CaFe2O4-type SrY2O4
functional: HSE06
calculated minimum vertical gap between the valence and conduction bands: 5.33 eV
calculated band gap with SOC: 5.33 eV
ρ_calc: 5.36 g/cm^3
energy above the lowest-energy combination of other phases: 1 meV per atom
experiment: band gap = 6.1 eV (vacuum-ultraviolet reflectance), density = 5.28 g/cm³ (polycrystal, 298 K, 98.8% dense, geometric measurement)

Ag2HgGeTe2Se2 [#5]
functional: HSE06
calculated minimum vertical gap between the valence and conduction bands: 0.58 eV

SrTeO3 [P21/m]
functional: HSE06
calculated minimum vertical gap between the valence and conduction bands: 3.13 eV
ρ_calc: 5.24 g/cm^3
energy above the lowest-energy combination of other phases: 35 meV per atom
experiment: SrTeO3 (phase not stated): density = 4.82 g/cm³

barium platinum titanium oxide Ba6PtTi5O18 [#156]
functional: HSE06
calculated minimum vertical gap between the valence and conduction bands: 3.65 eV
calculated band gap with SOC: 3.30 eV

monoclinic AlNbO4 [C2/m]
functional: HSE06
calculated minimum vertical gap between the valence and conduction bands: 5.47 eV
calculated band gap with SOC: 5.22 eV
ρ_calc: 4.36 g/cm^3
energy above the lowest-energy combination of other phases: -31 meV per atom

barium aluminum telluride BaAl2Te4 [#125]
functional: HSE06
calculated minimum vertical gap between the valence and conduction bands: 2.26 eV

Sn2Sb2Te5 [P-3m1]
functional: HSE06
calculated minimum vertical gap between the valence and conduction bands: 0.26 eV

Ba5P2O2 [Ima2]
functional: HSE06
calculated minimum vertical gap between the valence and conduction bands: 1.94 eV

alpha-B
functional: r2SCAN+rVV10
calculated minimum vertical gap between the valence and conduction bands: 1.97 eV
experiment: B (amorphous): smallest direct gap = 2.08 eV (298 K, onset of direct absorption, tentative assignment, 0.37 um film, optical absorption)

GdWO4Cl [C2/m]
functional: HSE06
calculated minimum vertical gap between the valence and conduction bands: 4.98 eV
calculated band gap with SOC: 4.56 eV

calcium indium chloride Ca2InCl5 [#63]
functional: HSE06
calculated minimum vertical gap between the valence and conduction bands: 4.83 eV

Mg2In2Se4S [#164]
functional: HSE06+D3
calculated minimum vertical gap between the valence and conduction bands: 1.79 eV
calculated band gap with SOC: 1.66 eV
ρ_calc: 4.86 g/cm^3
energy above the lowest-energy combination of other phases: 38 meV per atom

hafnium tin oxide Hf3SnO8 [#1]
functional: r2SCAN
calculated minimum vertical gap between the valence and conduction bands: 4.29 eV

AgCuAl2Te4 [I-4]
functional: HSE06
calculated minimum vertical gap between the valence and conduction bands: 2.07 eV

tetragonal BaO2 [I4/mmm]
functional: PBE0
calculated minimum vertical gap between the valence and conduction bands: 4.48 eV
ρ_calc: 5.67 g/cm^3
energy above the lowest-energy combination of other phases: -207 meV per atom
experiment: density = 5.43 g/cm³ (tetragonal)

ordered Sb2Te1.5S1.5 [#8]
functional: HSE06
calculated minimum vertical gap between the valence and conduction bands: 0.32 eV
calculated band gap with SOC: 0.06 eV

silver beryllium tin telluride Ag2BeSnTe4 [#82]
functional: HSE06
calculated minimum vertical gap between the valence and conduction bands: 1.16 eV

titanium tin oxide Ti3Sn2O10 [#35]
functional: HSE06
calculated minimum vertical gap between the valence and conduction bands: 3.40 eV
calculated band gap with SOC: 3.41 eV

neodymium tantalum oxide NdTaO4 [#15]
functional: HSE06
remark: 4f levels left out
calculated minimum vertical gap between the valence and conduction bands: 5.83 eV

Ba5Ga6O14 [Cmc21]
functional: HSE06
calculated minimum vertical gap between the valence and conduction bands: 4.66 eV
calculated band gap with SOC: 4.54 eV
ρ_calc: 5.42 g/cm^3
energy above the lowest-energy combination of other phases: 44 meV per atom

SbAs3Te6 [P21/m]
functional: HSE06
calculated minimum vertical gap between the valence and conduction bands: 0.77 eV
calculated band gap with SOC: 0.54 eV

Sn5Ta3O12F [P63/m]
functional: HSE06
calculated minimum vertical gap between the valence and conduction bands: 3.73 eV

Ba2CoSi2O7 [P-421m]
functional: HSE06
calculated minimum vertical gap between the valence and conduction bands: 4.79 eV
ρ_calc: 4.54 g/cm^3
energy above the lowest-energy combination of other phases: -16 meV per atom

K3Bi2I6Br3 [#164]
functional: HSE06
calculated minimum vertical gap between the valence and conduction bands: 2.65 eV
calculated band gap with SOC: 1.85 eV

lanthanum gallium hafnium oxide La3Ga5HfO14 [#150]
functional: HSE06
calculated minimum vertical gap between the valence and conduction bands: 5.61 eV

lead bismuth sulfide PbBi2S4 [#166]
functional: HSE06+D3
calculated minimum vertical gap between the valence and conduction bands: 1.17 eV
calculated band gap with SOC: 0.52 eV
ρ_calc: 7.18 g/cm^3
energy above the lowest-energy combination of other phases: 41 meV per atom
experiment: PbBi2S4 (galenabismuthite, Pnma): density = 7.04 g/cm³ (298 K)

GeI2 [#166]
functional: HSE06
calculated minimum vertical gap between the valence and conduction bands: 2.64 eV
calculated band gap with SOC: 2.45 eV
experiment: GeI2 (P-3m1): band gap = 2.59 eV (optical measurement)

Gd7Ti8O26 [P1]
functional: r2SCAN+U
calculated minimum vertical gap between the valence and conduction bands: 1.32 eV

tohdite (Al5O7(OH))
functional: HSE06
calculated minimum vertical gap between the valence and conduction bands: 6.95 eV

Bi4SbSi5O18 [#6]
functional: HSE06
calculated minimum vertical gap between the valence and conduction bands: 3.64 eV
ρ_calc: 5.59 g/cm^3
energy above the lowest-energy combination of other phases: 76 meV per atom

rubidium platinum sulfide RbPt2S3 [#166]
functional: HSE06
calculated minimum vertical gap between the valence and conduction bands: 2.17 eV

silver mercury indium telluride Ag3Hg2In3Te8 [#81]
functional: HSE06
calculated minimum vertical gap between the valence and conduction bands: 0.68 eV